DFT results

Compound & Symmetry & Case & Theory & Remark & Result & lab value \\
\hline
monoclinic IrSnTe4 & P2/m & - & r2SCAN & doubtful: it includes the strain energy of another functional's geometry & formation energy from the elements -0.26 eV/atom & - \\
hexagonal HfZnGa & P63/mmc & - & PBEsol & without LO-TO splitting & highest optical phonon frequency at Γ 257 cm-1 & - \\
orthorhombic NiAl3 & Pmmm & - & v2-sregTM & - & calculated energy gap 0.00 eV & NiAl3 (Pnma): band gap 0 eV (metallic, no gap) \\
tetragonal K3Mg2F7 & I4/mmm & (001) biaxial strain, ε = -1% & r2SCAN & - & calculated energy gap 7.79 eV & - \\
ScMnS3 & Pnma & - & MS1 & - & magnetic moment per atom 0.80 μB per atom & - \\
W2GaC & R3m & - & r2SCAN & doubtful: two programs disagree under PBEsol & unit-cell parameter c 20.27 Å & - \\
rhombohedral Ru2RhNi2Ti5 & R-3m & - & r2SCAN & - & volume 14.1 Å³/atom & - \\
cubic HfPd7 & Fm-3m & at p = 6 GPa & HSEsol & - & calculated energy gap 0.00 eV & - \\
tetragonal BaCuTe2 & P4/nmm & (001) biaxial strain, ε = +0.5% & rVV10 & - & density of states N(E) averaged over approximately EF ± 0.2 eV 0.257 states/eV per atom & - \\
orthorhombic Mn3NiAl4 & Fmmm & - & r2SCAN & - & formation energy from the elements -0.38 eV/atom & - \\
trigonal BaMg2P2O8 & P-3 & - & HSE03 & - & calculated smallest direct gap 6.399 eV & - \\
tetragonal MgCdSe2 & P-4m2 & - & HSE06 & - & calculated energy gap 2.38 eV & - \\
chalcopyrite CuGaS2 & - & (110) biaxial strain, ε = -3.6% & HSE06 & - & calculated energy gap 2.37 eV & unstrained CuGaS2 (chalcopyrite, I-42d): band gap 2.43 eV \\
rhombohedral Zr3TaC2N2 & R-3m & (0001) biaxial strain, ε = +2% & PBEsol & - & volume 12.1 Å³/atom & - \\
tetragonal MnAg7 & I4/mmm & - & PBEsol & - & unit cell dimension a 5.734 Å; unit-cell parameter c 8.003 Å; density 10.22 g/cm^3; average nearest-neighbour interatomic distance 2.848 Å & - \\
orthorhombic BaCo2Si & Pmmn & - & optPBE-vdW & - & formation energy from the elements -0.24 eV/atom & - \\
monoclinic Al3Se2S & C2/m & Immm site ordering & HSE06 & - & density of states N(E) averaged over approximately EF ± 0.4 eV 0.327 states/eV per atom & - \\
tetragonal SrCuBr4 & I4/mcm & - & TASK & - & largest atomic spin magnetic moment 0.497 Bohr magnetons & - \\
monoclinic SrVI4 & P2/m & - & r2SCAN+rVV10 & - & magnetic moment per atom 0.50 μB per atom & - \\
Pt2TaTe6 & C2/m & - & r2SCAN+rVV10 & - & density of states N(E) averaged over approximately EF ± 0.2 eV 0.539 states/eV per atom & - \\
orthorhombic MnSnPb & Ima2 & - & PBEsol+DMFT & - & calculated energy gap 0.00 eV & - \\
C6H3I3 & P212121 & at 1.5 GPa & rVV10 & - & hole effective mass (harmonic mean over directions) 1.242 m_0 & - \\
trigonal Fe2Si & P-3m1 & - & HSE12 & - & calculated energy gap 0.00 eV & - \\
orthorhombic Hg2Zn3Se4Te & Imm2 & - & r2SCAN & - & formation energy from the elements -0.54 eV/atom & - \\
NaBaSrO6At & F-43m & - & MN15-L & doubtful & hole effective mass (harmonic mean over directions) 1.493 m_0 & - \\
trigonal Ti2TaV3C4 & P-3m1 & - & HISS & doubtful: the cell isn't fully relaxed & calculated energy gap 0.00 eV & - \\
cubic Sc2RhCu & Fm-3m & - & vdW-DF3-opt1 & - & volume 16.4 Å³/atom & - \\
Ru2CoPt4Cu & P4/mmm & - & PBEsol & - & calculated energy gap 0.00 eV & - \\
MgVF6 & I4/mmm & - & CHGNet 0.3.0 (machine-learned potential) & - & volume 14.5 Å³/atom & - \\
triclinic C16H4F6P2O2 & P-1 & - & rVV10 & doubtful: two programs disagree under rVV10 & hole effective mass (harmonic mean over directions) 2.619 m_0 & - \\
tetragonal KScRu2O6 & P4/mmm & at p = 6 GPa & r2SCAN & - & density of states N(E) averaged over approximately EF ± 0.2 eV 0.503 states/eV per atom & - \\
MgCdHg2Se4 & P3m1 & - & r2SCANh & - & calculated energy gap 0.60 eV & - \\